Calculations on CePdGa6 [P4/mmm] with MS2 yield a largest spin moment on one atom of 0.627 μB.
With PBE+U, we obtain for SrFe2Nb2O9 [Aea2, #41] a largest spin moment on one atom of 4.210 μB.
With r²SCAN, we obtain for Cs4PbNi3F12 [R-3m, #166] a largest spin moment on one atom of 1.750 μB.
Calculations on gadolinium oxide [P-3m1, #164] (using the La2O3 cell parameters) with r²SCAN yield a largest spin moment on one atom of 6.761 μB.
With vdW-DF2, we obtain for CoZrH3 [Cmcm] (spins ferromagnetic) (remark: doubtful) a largest spin moment on one atom of 0.844 μB.
With r²SCAN, we obtain for RbTiSSe [Pmm2, #25] a largest spin moment on one atom of 0.795 μB.
Calculations on Ag2VO3 [P2_1/c, #14] with r²SCAN yield a largest spin moment on one atom of 1.020 μB.
With PBEsol+U, we obtain for rhodochrosite (manganese carbonate) [R-3c, #167] (remark: not the ground state) a largest spin moment on one atom of 4.661 μB. In experiments on MnCO3 (R-3c), the ordered moment is 5 μB (calcite, for Mn).
With r²SCAN, we obtain for LiAgNi2O4 [P63/mmc] a largest spin moment on one atom of 1.070 μB.
Calculations on LiAg3Ir2O6 [C2/m] with HSE yield a largest spin moment on one atom of 0.604 μB.
With r²SCAN, we obtain for K3Mn2FeO6 [P-1, #2] a largest spin moment on one atom of 4.000 μB.
With GGA-PBEsol, we obtain for CaCrCl5 [C2/c, #15] (using the CaTiCl5 cell parameters) a largest spin moment on one atom of 2.602 μB.
With PBE+U, we obtain for GdFe12B6 [R-3m] a largest spin moment on one atom of 6.990 μB.
With PBEsol+U, we obtain for LiCrAsI [P3m1] a largest spin moment on one atom of 3.710 μB.
With HSE06+D3(BJ), we obtain for vanadium(III) oxychloride [Pmmn, #59] ((001) plane strained biaxially by +2.25%) a largest spin moment on one atom of 1.552 μB. Experimentally, VOCl (Pmmn) has an ordered moment of 1.3 μB (for V, roughly, at 2 K, by neutron diffraction, on a powder).
Calculations on Lu2FeB4 [Ibam, #72] with GGA-PBE yield a largest spin moment on one atom of 1.470 μB.